Simulation summary

ordered Mg₀.₁₂₅Cd₀.₅Zn₀.₃₇₅S (Pm, No. 6), Hg incorporated on the Cd sublattice (site 3 of 4), 1 out of 8 by DFT (PBEsol) -> calculated widest gap in the density of states around E_F 1.151 eV, calculated E_gap (HOMO-LUMO) 1.151 eV
hexagonal perovskite Ba₅Nb₄O₁₅ by HSE06 hybrid DFT -> calculated widest gap in the density of states around E_F 4.121 eV, calculated E_gap (HOMO-LUMO) 4.121 eV; vs expt.: band gap = 3.91 eV (powder, diffuse reflectance onset)
ZnN₆ (C2, No. 5), C incorporated on the N sublattice (site 6 of 8), 2.08% C doping by HSE06 hybrid DFT -> calculated widest gap in the density of states around E_F 2.632 eV, calculated E_gap (HOMO-LUMO) 2.538 eV, total magnetization of the cell 1 μB, maximum local spin moment 0.353 μB
ZnMoO₄ (P2₁/c, No. 14), Cr incorporated on the Mo sublattice, 1 out of 4 by HSE06 hybrid DFT -> calculated widest gap in the density of states around E_F 4.675 eV, calculated E_gap (HOMO-LUMO) 4.675 eV; vs expt.: undoped ZnMoO4 (wolframite, P2/c): band gap = 3.22 eV
HfPt₂S₂Se₄ (P3m1, No. 156), Cl incorporated on the S sublattice (next to 3 Hf), 1 out of 8 by HSE06+D3(BJ) -> calculated widest gap in the density of states around E_F 0.431 eV, calculated E_gap (HOMO-LUMO) 0.000 eV
NaLuRuH₆ (F4̄3m, No. 216), Y incorporated on the Lu sublattice, 1 out of 4 by r2SCAN0 -> calculated widest gap in the density of states around E_F 5.051 eV, calculated E_gap (HOMO-LUMO) 5.051 eV
Ti₂SnO₆ (P3̄1m, No. 162) by HSE06 hybrid DFT -> calculated widest gap in the density of states around E_F 3.472 eV, calculated E_gap (HOMO-LUMO) 3.472 eV
Li7TaO6 (R3), Fe substituting for Li (site 1 of 3), 1 in 28 by HSE06 hybrid DFT -> calculated widest gap in the density of states around E_F 2.059 eV, calculated E_gap (HOMO-LUMO) 1.413 eV, total magnetization of the cell 3 μB, maximum local spin moment 3.062 μB
Y₃BiO₆ (R3̄, No. 148), In incorporated on the Y sublattice, 1 out of 12 by DFT (PBEsol) -> calculated widest gap in the density of states around E_F 2.546 eV, calculated E_gap (HOMO-LUMO) 2.546 eV
ordered BaCd₀.₅Zn₀.₅OS (P3m1, No. 156), neutral S vacancy (next to 3 Zn), 32-atom simulation cell by MS0 -> calculated widest gap in the density of states around E_F 1.850 eV, calculated E_gap (HOMO-LUMO) 1.850 eV
chalcopyrite CdSnP2 (I-42d), Se substituting for Cd, 25% Se by AK13 -> calculated widest gap in the density of states around E_F 0.830 eV, calculated E_gap (HOMO-LUMO) 0.830 eV; vs expt.: undoped CdSnP2 (I-42d): band gap = 1.14 eV
Mg3Cd4S6Se (Cm), neutral Cd vacancy (site 4 of 4), 28-atom cell by vdW-DF2 (remark: doubtful: the moment doesn't fit the electron count, so bands are partly filled on this k-mesh) -> calculated widest gap in the density of states around E_F 1.446 eV, calculated E_gap (HOMO-LUMO) 0.000 eV
orthorhombic PVO₄ (Cmcm, No. 63), Sn incorporated on the P sublattice, 1 out of 6 by HSE06 hybrid DFT (remark: not the ground state) -> calculated widest gap in the density of states around E_F 1.403 eV, calculated E_gap (HOMO-LUMO) 0.596 eV, total magnetization of the cell 11 μB, maximum local spin moment 1.883 μB
Na3VBr6 (C2) by HSEsol (remark: doubtful) -> calculated widest gap in the density of states around E_F 2.609 eV
K2NaSbO4 (I-4) by HSE06 hybrid DFT -> calculated widest gap in the density of states around E_F 4.525 eV, calculated E_gap (HOMO-LUMO) 4.525 eV
K₂PtTe₂ (C2/m, No. 12) by r2SCAN meta-GGA -> calculated widest gap in the density of states around E_F 1.016 eV, calculated E_gap (HOMO-LUMO) 1.016 eV